Computed values

CsCl2(110) slab (space group I4/mmm, tetragonal), 10.0 Å film / HSE / calculated band gap: 4.02 eV
Sc2NiAg(110) slab (space group P4/mmm, tetragonal), 4.5 Å film / HSE / calculated band gap: 0.00 eV
Cs2ZnSnTeSe3 (space group Cm, monoclinic) / HSE / calculated band gap: 2.38 eV
Cd2SiGeO6 (space group R3, rhombohedral) / SCAN / calculated band gap: 2.58 eV
PtNi2Cu3 (space group R-3m), (0001) surface, 6.3 Å film / GGA-PBEsol / calculated band gap: 0.00 eV
Mg5Zn4(100) slab (space group I4/mmm, tetragonal), 17.5 Å film / HSEsol / calculated band gap: 0.00 eV
LaNb2Al4(100) slab (space group I4/mmm, tetragonal), 3.5 Å film / GGA-PBEsol / calculated band gap: 0.00 eV
W4Ni3 (space group Cm), (010) surface, 5.3 Å film / r2SCAN+rVV10 / calculated band gap: 0.00 eV
Cs2ScAgF6(110) slab (space group Fm-3m, cubic), 9.5 Å film / HSE / calculated band gap: 4.60 eV
TaW2Mo(110) slab (space group F-43m, cubic), 11.2 Å film / HISS+SOC / calculated band gap: 0.00 eV
Hf2ZrTiO8 (space group Imm2, orthorhombic) / HSE / calculated band gap: 4.22 eV
Zr4GaPN2(11-20) slab (space group P-6m2, hexagonal), 5.0 Å film / r²SCAN / calculated band gap: 0.00 eV
VNiSi(010) slab (space group Pnma, orthorhombic), 3.5 Å film / HSE / calculated band gap: 0.00 eV
Mg2Ni4C (space group I41/amd), (001) surface, 16.8 Å film / GGA-PBEsol / calculated band gap: 0.00 eV
CdGa4Sb4Te (space group Cm, monoclinic) / SG4 (remark: doubtful: the gap is so narrow that the bands may be crossed or inverted) / calculated band gap: 0.02 eV; vs measured: CdGa4Sb4Te (alloy, F-43m): band gap 0.8 eV (300 K, handbook value)
Y2GaAu (space group Amm2, orthorhombic) / HSE / calculated band gap: 0.00 eV
PtPdTe2Se2 (space group Pc, monoclinic) / HSE / calculated band gap: 0.00 eV
Mn6CN2 (space group P-31m), (11-20) surface, 7.1 Å film / GGA-PBEsol / calculated band gap: 0.00 eV
Ag4TeO5 (space group I4/m, tetragonal) / HSE / calculated band gap: 0.87 eV
Rb5CuO2Te (space group P4/mmm, tetragonal) / GW (G₀W₀@r2SCAN) / calculated band gap: 2.12 eV
Ta3V2Si (space group Cmmm, orthorhombic) / GGA-PBEsol / calculated band gap: 0.00 eV
Pt2Pd3Cu(110) slab (space group P4/mmm, tetragonal), 5.8 Å film / r²SCAN / calculated band gap: 0.00 eV
LiOsF6 (space group R-3) / r²SCAN / calculated band gap: 1.96 eV
LaOsGe3(100) slab (space group I4mm, tetragonal), 13.2 Å film / HSE / calculated band gap: 0.00 eV